Q: What does r2SCAN+U give for Al3Fe4LaO12 (#1)?
A: The bulk modulus K is 217 GPa.

Q: What does r2SCAN give for Na3Mn2O4 (C2)?
A: The mass density is 3.55 g/cm3 and the crystal binding energy relative to isolated atoms is 4.10 eV per atom.

Q: What does r2SCAN give for HfPdGe (F-43m)?
A: The computed direct gap E_g^dir is 1.77 eV.

Q: What does r2SCAN+rVV10 give for Fe2CuLiTe4 (#121)?
A: The total magnetic moment per atom is 0.00 μ_B/atom.

Q: What does PBE give for KLuO2 (R-3m)?
A: The computed direct gap E_g^dir is 3.59 eV.

Task: estimate the r2SCAN+rVV10 result for BeNaSb (#194).
Answer: atomic volume 22.7 Å3/atom
In experiments on BeNaSb (P63/mmc), the volume is 23.10 Å³/atom (diffraction).

Task: estimate the r2SCAN result for AuAgMg (#156).
Answer: formation energy from the elements -0.35 eV per atom

Task: estimate the r2SCAN result for NiLi2GeO4 (#74).
Answer: total magnetic moment per atom 0.00 μ_B/atom

Task: estimate the PBE result for high-temperature hexagonal cesium copper trichloride.
Answer: total magnetic moment per atom 0.20 μ_B/atom

Q: What does PBE give for Al2Li12Si3 (#166)?
A: The total magnetic moment per atom is 0.00 μ_B/atom.

Q: What does r2SCAN give for NaCl-type scandium bismuthide?
A: The formation energy from the elements is -0.84 eV per atom.

Q: What does r2SCAN give for Ta2FeS6 (#147)?
A: The mass density is 6.86 g/cm3, the ΔE vs. competing phases is 203 meV per atom and the crystal binding energy relative to isolated atoms is 5.03 eV per atom.

Q: What does PBE give for NbTaO5 (#2)?
A: The mass density is 6.75 g/cm3, the ΔE vs. competing phases is 17 meV per atom and the crystal binding energy relative to isolated atoms is 7.13 eV per atom.

Task: estimate the r2SCANh result for CsAs3O4Cl2 (C2).
Answer: total magnetic moment per atom 0.00 μ_B/atom

Task: estimate the PBE result for MgNiMnF6 (C2/m).
Answer: total magnetic moment per atom 0.56 μ_B/atom

Task: estimate the DD-r2SCANH with spin-orbit coupling result for bismuth arsenate (#88).
Answer: computed energy band gap 4.50 eV

Q: What does r2SCAN give for AlPt (#225)?
A: The total magnetic moment per atom is 0.00 μ_B/atom.

Task: estimate the HSE06 result for Au2AgCsS2 (#63).
Answer: computed energy band gap 3.10 eV

Task: estimate the PBE result for VTiSb (#164).
Answer: mass density 7.02 g/cm3, crystal binding energy relative to isolated atoms 4.64 eV per atom and DOS at the Fermi level 0.88 per eV per atom

Task: estimate the a test of r2SCAN+U's magnetic order (no splitting calculated) result for titanium(III) oxyfluoride (#31).
Answer: average altermagnetic splitting ⟨ΔE⟩ from HSE06 0.000 eV

Task: estimate the r2SCAN result for TlCs2PCl6 (#225).
Answer: atomic volume 31.8 Å3/atom

Task: estimate the HSE06 result for ferruccite (NaBF4) (Cmcm).
Answer: computed energy band gap 10.54 eV

Q: What does r2SCAN give for CuLi7F9 (#1)?
A: The mass density is 3.09 g/cm3, the ΔE vs. competing phases is 34 meV per atom and the crystal binding energy relative to isolated atoms is 4.24 eV per atom.

Q: What does HSE06 give for MnKHO (#29)?
A: The computed direct gap E_g^dir is 3.91 eV.

Task: estimate the r2SCAN+rVV10 result for Bi2LuO4I (#123).
Answer: shear modulus 46 GPa and Young's modulus 116 GPa

Q: What does r2SCAN+rVV10 give for Cd2KCsF6 (#26)?
A: The total magnetic moment per atom is 0.00 μ_B/atom.

Q: What does r2SCAN give for SnLi8 (#139)?
A: The formation energy from the elements is -0.18 eV per atom.

Task: estimate the GW (G0W0 from r2SCAN) result for YNaS4 (#125) (start: r²SCAN).
Answer: computed energy band gap 2.51 eV

Task: estimate the r2SCAN+rVV10 result for Ru2Br5Cl13 (#1).
Answer: mass density 2.79 g/cm3, ΔE vs. competing phases 35 meV per atom and crystal binding energy relative to isolated atoms 2.32 eV per atom

Q: What does r2SCAN give for beta-W-type InNb3?
A: The mass density is 8.75 g/cm3, the ΔE vs. competing phases is 33 meV per atom, the crystal binding energy relative to isolated atoms is 5.48 eV per atom and the DOS at the Fermi level is 1.62 per eV per atom.

Task: estimate the r2SCAN+rVV10 result for NiMn2VO6 (R-3).
Answer: mass density 5.43 g/cm3, ΔE vs. competing phases 24 meV per atom, crystal binding energy relative to isolated atoms 5.50 eV per atom and DOS at the Fermi level 0.09 per eV per atom

Q: What does r2SCAN give for Ni4UB2 (#136)?
A: The atomic volume is 10.9 Å3/atom.